Calculated properties

Q: What does DFT (r2SCAN) give for LaInF6 (Fm-3m, #225) (-1% isotropic strain within the (001) plane)?
A: The energy relative to the unstrained cell is 2.827 meV/atom and the mean in-plane stress, positive in tension is -2.178 GPa.

Task: estimate the RPA@r²SCAN result for rhombohedral graphite (C) (R-3m).
Answer: energy relative to the diamond structure 15.88 meV/atom

Task: estimate the hybrid DFT (HSE06) result for ordered YTaGe0.5Si0.5 (P4mm, #99) (remark: doubtful: it includes the strain energy of another functional's geometry).
Answer: formation energy -0.70 eV per atom

Q: What does DFT-PBEsol give for GaAl5P5As (Cm, #8) (under 3 GPa)?
A: The calculated band gap is 1.28 eV.

Task: estimate the DFT-PBEsol result for NiSiO3 (R-3, #148) (in the NiGeO3 lattice).
Answer: largest spin moment on one atom 1.584 μB

Task: estimate the DFT (r2SCAN) result for SrSc2O4 (Pnma).
Answer: formation energy -3.66 eV per atom

Q: What does DSH give for Mg3CdO2S2 (C2) (on the lattice of Mg3ZnO2S2)?
A: The calculated band gap is 4.02 eV.

Task: estimate the r²SCAN+D3(BJ)-ATM result for ordered Mg2Si0.5Ge0.5O4 (P3m1, #156) (remark: without LO-TO splitting).
Answer: highest zone-center phonon frequency 959 cm⁻¹

Q: What does DFT-PBEsol give for Ir2RhNi (I-4m2, #119)?
A: The volume is 13.1 Å³ per atom.

Task: estimate the HISS result for Ca6Ni3Pd2Rh (Immm).
Answer: calculated band gap 0.00 eV

Task: estimate the DFT (r2SCAN) result for tetragonal TlInTe2.
Answer: lattice constant a 8.657 Å, lattice constant c 7.278 Å, density 6.994 g/cm³, mean distance to the nearest neighbour 3.033 Å, shortest distance from In to its first shell of neighbours 2.832 Å and longest distance from In to its first shell of neighbours 2.832 Å
Measurements on TlInTe2 (I4/mcm) find a = 8.494, c = 7.181 Å (diffraction).

Q: What does DFT-PBEsol give for Mg3CdSSeTe2 (Cm) (at 2 GPa)?
A: The static dielectric constant is 8.2.

Q: What does DFT-PBEsol give for ordered Mg0.5Zn0.5Se (Pmn21, #31)?
A: The mean electron effective mass is 0.15 electron masses.

Task: estimate the MEAM (force field) result for Ti3Pd5 (P4/mmm, #123) (-1.6% isotropic strain within the (110) plane) (remark: without LO-TO splitting).
Answer: highest zone-center phonon frequency 277 cm⁻¹

Task: estimate the r²SCAN+D3(BJ)-ATM result for Nb5Mo3 (P4/mmm).
Answer: volume 16.8 Å³ per atom

Task: estimate the r²SCAN+D3(BJ) result for TiTe2 (P63mc) (+3% biaxial strain in the (0001) plane).
Answer: lowest optical phonon at the zone centre (negative if imaginary) 20.56 cm⁻¹